First-principles data

| Formula | Space group | Case | Theory | Remark | Calculated VBM–CBM gap [eV] | measured |
|---|---|---|---|---|---|---|
| γ-GaSe | R3m, rhombohedral | under biaxial strain of -0.8% in the (0001) plane | HSE06@PBE | doubtful: the step to a band edge, which was taken from another method's bands, may not hold here | 1.61 | unstrained GaSe (R3m): band gap = 2.0 eV |
| trigonal SiSSe | P3m1, trigonal | - | LDA | - | 0.50 | - |
| orthorhombic InB2N3 | Cmcm, orthorhombic | 4 GPa | LDA | - | 0.59 | - |
| trigonal Bi2SbS3 | P3m1, trigonal | - | HSEsol | - | 0.00 | - |
| cubic perovskite CaCsF3 | - | - | r2SCAN | - | 7.98 | - |
| orthorhombic ordered InTe0.5S0.5 | Ima2, orthorhombic | +6.75% shear deformation between [100] and [010] | PBEsol | - | 0.00 | - |
| rock-salt TiO | - | - | LDA | - | 0.00 | - |
| cubic PtP2 | Pa-3, cubic | in the PtAs2 lattice | HSE06 | - | 0.90 | - |
| monoclinic ordered Ge0.5Si2.5N4 | Pm, monoclinic | +3% (001) biaxial strain, out-of-plane dimension fixed | GFN1-xTB (tight binding) | - | 3.22 | - |
| tetragonal In4Ba | I4/mmm, tetragonal | - | PBEsol | - | 0.00 | - |
| monoclinic TiSi2O6 | C2, monoclinic | +1% uniaxial strain parallel to [010] | B3LYP | - | 6.39 | - |
| monoclinic Bi2Zn3S2Cl8 | C2/m, monoclinic | - | HSE06@PBE | - | 3.68 | - |
| tetragonal Be2PbGe2 | P4/nmm, tetragonal | +1.5% uniaxial strain parallel to [100] | PW91 | - | 0.00 | - |
| monoclinic NbTaO5 | Pm, monoclinic | 12 GPa | HSE06@PBE | - | 4.71 | - |
| monoclinic ordered Ge0.5Si4.5C | Cm, monoclinic | +3% (010) biaxial strain, out-of-plane dimension fixed | PBEsol | - | 0.00 | - |
| Li2CuW2O8 | P-1 | - | LDA | - | 0.00 | - |